DFT results

- orthorhombic Sb2Se3: SevenNet-0+D3(BJ) (machine-learned potential) softest optical mode frequency at q = 0 (negative if unstable) 18.79 cm-1
- KHBr2 (I4/mcm, tetragonal): PBEsol direction-averaged hole mass mh (harmonic mean) 0.972 m_e, G_VRH 7.15 GPa, isotropic Young's modulus in the Voigt–Reuss–Hill (VRH) scheme 18.13 GPa, stiffness matrix element C11 26.17 GPa, stiffness matrix element C12 13.62 GPa
- SrSnSO6 (P312): BEEF-vdW softest optical mode frequency at q = 0 (negative if unstable) 125.0 cm-1
- Sc4Te3SeS3 (C2, monoclinic): PET-OMAD-S+D3(BJ) (machine-learned potential) (remark: without LO-TO splitting) highest Γ-point phonon frequency 356 cm-1
- CsRb2Au3Br6 (C2/m, monoclinic): PBEsol calculated VBM–CBM gap 3.21 eV
- rock-salt InN: optB88-vdW volume 13.0 Å3/atom; vs experimental value: InN (P63mc): volume = 15.39 Å³/atom (diffraction)
- anti-CdI2-type Ti2O, +4.5% shear, axes [11-20] and [1-100]: HSE06 calculated VBM–CBM gap 0.00 eV
- ordered PbSe0.5Te0.5 (Pmm2, orthorhombic), uniaxial strain ε = +2.4% along [010]: optB88-vdW softest optical mode frequency at q = 0 (negative if unstable) -50.25 cm-1
- AlInSbBi (Pmm2, orthorhombic), -2.4% (010) biaxial strain: PBEsol strain energy 9.908 meV per atom, average in-plane normal stress (+ tensile, − compressive) -2.013 GPa
- CdAl2S4 (R-3m, rhombohedral), constrained to the MgAl2S4 lattice: MACE-MPA-0+D3(BJ) (machine-learned potential) (remark: without LO-TO splitting) highest Γ-point phonon frequency 569 cm-1; vs experimental value: unstrained CdAl2S4 (I-4): highest zone-centre phonon = 449 cm⁻¹ (single crystal, Raman scattering)
- Na2CdI4 (I-42m, tetragonal): HSE06 density 3.234 g cm⁻³, mean NN distance 2.892 Å, unit cell dimension a 7.485 Å, Na-site bond length averaged over the 4 nearest neighbours 3.096 Å
- AgCd2GaTe4 (I-42m, tetragonal): MS1 effective mass of electrons 0.06 m_e